At the DFT-PBEsol level, PdFe₂B [Cmcm] shows a formation energy of -0.17 eV/atom.

Experiment gives IrGe (Pnma) a formation enthalpy of -66.21 kJ/mol (direct synthesis calorimetry). At the SCAN level, IrGe [F-43m] (remark: doubtful: it includes the strain energy of another functional's geometry) shows a formation energy of 0.10 eV/atom.

At the DFT-HSE06 level, IrNiCuAl [Pmmm] (remark: doubtful: it includes the strain energy of another functional's geometry) shows a formation energy of -0.42 eV/atom.

According to DFT-r2SCAN, Cs2HgSnS4 [C2] has a formation energy of -0.90 eV/atom.

At the r2SCAN+rVV10 level, TaPt2Al5 [I4/mmm] shows a formation energy of -0.63 eV/atom.

At the r2SCAN+D3(BJ) level, In₂TeSe [P3m1] shows a formation energy of -0.54 eV/atom.

At the DFT-r2SCAN level, Mg₂SnS₄ [I-42m] shows a formation energy of -1.12 eV/atom.

At the SCAN level, Au₄Sn₃Sb [I4/mmm] (remark: doubtful: it includes the strain energy of another functional's geometry) shows a formation energy of -0.19 eV/atom.

According to DFT-HSE06, GdLu5N6 [C2/m] (remark: doubtful: it includes the strain energy of another functional's geometry) has a formation energy of -1.82 eV/atom.

According to AM05, K₄Au₄SnSi [C2] (remark: doubtful: it includes the strain energy of another functional's geometry) has a formation energy of -0.19 eV/atom.

According to DFT-r2SCAN, NaAu₂As [Cmcm] has a formation energy of -0.32 eV/atom.

At the rVV10 level, Sc₂OS₂ [P4/nmm] shows a formation energy of -2.54 eV/atom.